| Crystal | Symmetry | Case | measured | Theory | Remark | Theoretical band gap [eV] |
|---|---|---|---|---|---|---|
| orthorhombic Hf2 O1 Sn1 | Fdd2 | at 4 GPa | - | vdW-DF2 | - | 0.00 |
| rhombohedral Bi1 O3 Sc1 | R3m | - | - | B3LYP | - | 2.56 |
| rhombohedral F6 K1 U1 | R-3 | - | - | PBEsol+SOC | - | 0.71 |
| trigonal Cd5 Mg1 Se2 Te4 | P3m1 | - | - | HSEsol | - | 1.24 |
| triclinic C3 Se8 | P-1 | at 1 GPa | - | HISS | - | 1.89 |
| tetragonal Cd1 Mg1 Se2 | I-42d | - | - | GLLB-SC | - | 3.07 |
| monoclinic Ba2 O2 S2 Sn1 | P21/m | - | - | LAK | - | 3.01 |
| KGaBr6 | P1 | on the lattice of RbGaBr6 | - | evGW0@r2SCAN | - | 5.52 |
| tetragonal Al4 As1 In1 Sb4 | I-4 | at 1 GPa | - | HSEsol | - | 1.71 |
| orthorhombic C1 Se2 | Cmce | - | - | LDA | - | 1.87 |
| orthorhombic Au1 Cu1 Se1 | Cmcm | - | - | r2SCAN | - | 0.00 |
| orthorhombic N4 Pd1 Pt1 Y4 | Cmmm | - | - | PBEsol | - | 0.00 |
| orthorhombic Cd1 Cs1 La1 Te3 | Cmcm | - | - | CAM-B3LYP | - | 5.21 |
| rhombohedral Cd1 N2 Si1 | R-3m | at the lattice parameters of CdCN2 | - | HSE06 | - | 0.00 |
| monoclinic Cd1 Mg1 Pb2 S6 Sn2 | C2 | - | - | r2SCAN0 | - | 1.62 |
| tetragonal C1 S2 | P42/mnm | at 1 GPa | - | HSE06 | - | 3.35 |
| BaCaMg4P4 | Cmme | - | - | PBEsol+D3(BJ) | - | 0.57 |
| trigonal N3 V2 W1 | P3 | +1% biaxial strain parallel to (0001) | - | r2SCAN | - | 0.00 |
| double perovskite Cs2AgAsCl6 | - | - | - | GW (G0W0@HSE06) | - | 2.52 |
| hexagonal S1 Se1 Sn1 | P63mc | - | S1 Se1 Sn1 (alloy, P-3m1): band gap = 1.59 eV (nanostructure, diffuse reflectance) | rev-vdW-DF2 | - | 0.55 |
| orthorhombic Pb3 S1 Se3 Zn1 | Amm2 | at 1 GPa | - | evGW0@r2SCAN | - | 0.83 |
| monoclinic Ag2 Cu1 Fr1 Te2 | C2/m | at the lattice parameters of FrAg2CuSe2 | - | HSE06 | - | 2.52 |
| orthorhombic Sc4 Se3 Sn1 | Cmmm | -2.25% biaxial strain parallel to (010) | - | r2SCAN | - | 0.00 |
| orthorhombic Cu1 La2 N3 | Immm | +1.2% biaxial strain parallel to (100) | - | r2SCAN | - | 0.00 |
| α-CsPbBr3 | - | - | - | SCAN | - | 1.90 |
| monoclinic C8H2Cl4O4 | C2/m | at 3 GPa | - | HSE06+D3 | - | 4.39 |
| NbRe2S4Se2 | P3m1 | - | - | LDA | - | 0.00 |
| rhombohedral Al6 As7 B1 | R3m | +1.5% biaxial strain parallel to (0001) | - | PBEsol | - | 0.25 |
| orthorhombic As4 Ba3 Bi1 | Immm | under uniaxial strain of +1.5% in the [001] direction | - | rVV10 | - | 0.00 |
| Ti3V2N4 | C2/m | - | - | HISS | - | 0.00 |
| cubic Cs2 I6 Se1 | Fm-3m | - | - | optB88-vdW | - | 0.78 |
| triclinic C20H10N2 | P-1 | at 4.5 GPa | - | rVV10 | doubtful: the cell isn't fully relaxed | 0.60 |